Simulation summary

compound, space group, case, observed, functional, remark, maximum zone-center phonon frequency (no LO-TO splitting) [1/cm]
Mg2Y3In, P-3m1, -, -, PBEsol, without LO-TO splitting, 232
YSn3N4, P63/mmc, -, -, PET-OMAD-S (machine-learned potential), without LO-TO splitting, 574
CS2 (carbon disulfide), P42/mnm, "(001) biaxial strain, ε = +2.25%", unstrained CS2 (Cmce): highest zone-centre phonon = 1530 cm⁻¹ (ATR infrared), PET-OMAD-S+D3(BJ) (machine-learned potential), doubtful: it relaxed to a cell whose proportions differ from the given one's by over 8%; without LO-TO splitting, 1517
Y2SiWO8, I-4, -, -, MACE-MPA-0 (machine-learned potential), without LO-TO splitting, 874
Ca2CdSeO6, Fm-3m, -, -, SevenNet-0 (machine-learned potential), without LO-TO splitting, 753
Ca2AsH, P4/nmm, -, -, PBEsol, without LO-TO splitting, 1072
Ti3Ge2SiN8, R3m, -, -, SevenNet-0 (machine-learned potential), without LO-TO splitting, 782
C14H14B2N2O12Pt, P-1, under 3 GPa, -, r²SCAN+D3(BJ), without LO-TO splitting, 3596
C38H40Cl6N6O2S2, P-1, under 2 GPa, -, r²SCAN+D3(BJ), doubtful: the cell isn't fully relaxed; without LO-TO splitting, 3205
Li2InICl2, I-42m, -, -, PET-MAD-S 1.6 (machine-learned potential), without LO-TO splitting, 392
Fe2Cr3O12, P21/c, -, -, r²SCAN, not the ground state; without LO-TO splitting, 1029
C4H2N2O4, P21/c, under 3 GPa, -, r²SCAN+D3(BJ), without LO-TO splitting, 3247
Cd3ZnSe3Te, Pm, -, -, Stillinger-Weber (force field), without LO-TO splitting, 302
MgIn2GaSn2, Ibam, -, -, PBEsol, without LO-TO splitting, 236
UO3, P212121, +3.6% shear strain between [100] and [010], -, PBEsol, without LO-TO splitting, 777
Ag2ClI, P3m1, -, -, PET-OMAD-S (machine-learned potential), without LO-TO splitting, 187